Computed values

## ordered In0.5Ga0.5As in P3m1
GGA-PBE results
length of lattice vector a: 4.208 Å
lattice parameter c: 6.951 Å
mass per unit volume: 5.209 g/cm³
mean nearest-neighbour (NN) spacing: 2.541 Å
average nearest-neighbor distance around In (CN = 4): 2.639 Å

## (110) beta-silicon carbide surface, 12.3-Å-thick slab passivated with hydrogen
PBEsol+D3 results
electron affinity: 3.26 eV

## (001) YbSi surface in Cmcm, 7.7-Å-thick slab
r²SCAN results
surface formation energy: 1.02 J m-2

## Sn3SiS4Se4 in P1
MACE-MPA-0 (machine-learned potential) results
volume: 29.6 Å3/atom

## ordered Si0.5Ge0.5 in Amm2, B incorporated on the Si sublattice (BSi) (next to 4 Ge), -1.2% (100) biaxial strain ({110} of the parent cubic lattice), 1 out of 16 replaced
PET-OMat-S (machine-learned potential) results
substitution energy E_sub: 0.61 eV

## In2GaAlN4 in P3m1, neutral In-on-Ga antisite (InGa) (site 2 of 2), 48-site supercell
GGA-PBEsol results
average outward relaxation of the first-neighbor shell around the defect: 0.161 Å
maximum displacement of a host atom from its unrelaxed position: 0.167 Å

## (010) HfMoP2 surface in Imm2, 6.8-Å-thick slab
GGA-PBE results
mean nearest-neighbour (NN) spacing: 2.505 Å
geometric slab thickness excluding atomic radii: 5.603 Å
smallest interatomic separation: 2.393 Å

## GaAl2P3, film, in (010) orientation,, roughly 12 Å in thickness, corresponding to a {110} face of the cubic parent
RPBE+D3 results
calculated energy gap: 1.36 eV

## HfSnTeSSe2, two-dimensional structure
r²SCAN results
remark: doubtful
E_vac − EF: 5.68 eV

## Zn2SnGeO6 in R3
SevenNet-0 (machine-learned potential) results
arithmetic mean of the Voigt and Reuss shear moduli: 29.58 GPa
modulus of elasticity (Hill average): 83.10 GPa
Γ-point frequency of the computational cell's topmost phonon branch: 607.3 cm^-1
formation energy referenced to the R-3 phases of ZnGeO3 and ZnSnO3: 10.90 meV/atom

## 3R-molybdenum diselenide in R3m, two-dimensional structure, 1-layer slab
DFT-LDA results
effective mass of electrons: 0.52 mₑ

## titanium in P6/mmm
GGA-PBEsol results
near-Fermi-level density of states (DOS, window half-width ≈ 0.2 eV): 0.963 states/eV per atom
average Fermi velocity: 2.297 10⁵ m/s

## (0001) Ba3GaN3 surface in P63/m, 5.7-Å-thick slab
LAK results
remark: doubtful: it includes the strain energy of another functional's geometry
surface formation energy: 0.37 J m-2

## (100) orthorhombic ruthenium diboride surface, 8.5-Å-thick slab
PET-OMat-S (machine-learned potential) results
surface formation energy: 2.38 J m-2

## (100) rutile-type silica surface, 12.6-Å-thick slab
BKS (force field) results
surface formation energy: 3.05 J m-2
observed: SiO2 (phase not stated): mean surface energy = 0.287 J/m²

## zinc-blende AlP in F-43m, (110) surface, 3.9 Å film
GGA-PBE results
ionization potential (IP): 6.05 eV

## palladium, neutral Pd self-interstitial (Pd_{i}), 27-site supercell, all Δμ = 0 relative to the elemental phases
GGA-PBEsol results
remark: doubtful
E_form: 6.64 eV

## (110) TiReFeCo surface in P4mm, 4.2-Å-thick slab
PET-OMat-S (machine-learned potential) results
surface formation energy: 2.23 J m-2

## chalcopyrite NaPN2 in I-42d
GGA-PBEsol results
length of lattice vector a: 4.967 Å
lattice parameter c: 7.012 Å
mass per unit volume: 3.148 g/cm³
mean nearest-neighbour (NN) spacing: 1.833 Å
smallest interatomic separation: 1.646 Å
observed: a = 4.972, c = 6.976 Å (diffraction)

## HfZrNb2O8 in P-4m2, H incorporated on the O sublattice (HO) (site 1 of 4), 6.25% H doping
GGA-PBE results
remark: doubtful: the average over energy may be far from the value at the Fermi level itself, and can even change the other way
near-Fermi-level density of states (DOS, window half-width ≈ 0.4 eV): 0.510 states/eV per atom

## NaLiNb2O6 in R3, neutral Li vacancy (VLi), 40-site supercell
DFT-LDA results
total spin magnetic moment of the cell: 0.972 μB
max. atomic spin moment ms: 0.077 μB

## In3GaSe3S in Pm
r2SCAN+rVV10 results
remark: without LO-TO splitting
ω_max(Γ): 303 cm^-1

## zinc silicon nitride in P3m1, neutral Zn vacancy (VZn), (0001) biaxial strain ε = -0.75% (indexed on the ordered crystal's axes), 36 atoms per cell
GGA-PBEsol results
average outward relaxation of the first-neighbor shell around the defect: -0.015 Å
maximum displacement of a host atom from its unrelaxed position: 0.081 Å

## LiAlF4 in P-43m, (110) surface, 11.7 Å film
vdW-DF-cx results
electron affinity: 3.02 eV

## ZnAlGaSe4 in I-4
r²SCAN results
Γ-point frequency of the computational cell's topmost phonon branch: 366.8 cm^-1

## Rh2GeSi in Pmn21, (100) surface, 6.4 Å film
PET-OMat-S (machine-learned potential) results
surface formation energy: 1.44 J m-2

## Mg2SnSiO6 in R3, neutral O self-interstitial (O_{i}), 40-site supercell
HSE06@PBE results
calculated widest gap in the density of states around EF: 4.846 eV
calculated HOMO-LUMO gap: 4.846 eV

## Ag6InSn in P4/mmm, As incorporated on the Sn sublattice (AsSn), on 1 of 4 sublattice sites
GGA-PBE results
length of lattice vector a: 4.252 Å
lattice parameter c: 8.422 Å
mean dopant-site bond length (CN = 12): 2.980 Å
per-atom volume change ΔV/V0: -0.822 %

## TaWSe4 in P-6m2, P incorporated on the Se sublattice (PSe) (next to 3 Ta), on 1 of 16 sublattice sites
rev-vdW-DF2 results
near-Fermi-level density of states (DOS, window half-width ≈ 0.4 eV): 0.379 states/eV per atom

## HfVO4 in Pmn21, neutral Hf-on-vanadium antisite (Hf_{V}), 24-site supercell
r²SCAN results
total spin magnetic moment of the cell: 2.999 μB
max. atomic spin moment ms: 1.027 μB

## 1T-NiTe2 in P-3m1, (10-10) surface, 10.0 Å film
GGA-PBE results
calculated energy gap: 0.00 eV
observed: bulk NiTe2 (P-3m1): band gap = 0 eV (a metal, no gap)

## ordered W0.5Mo0.5Si2 in Cmmm
GGA-PBE results
arithmetic mean of the Voigt and Reuss shear moduli: 185.1 GPa
modulus of elasticity (Hill average): 430.0 GPa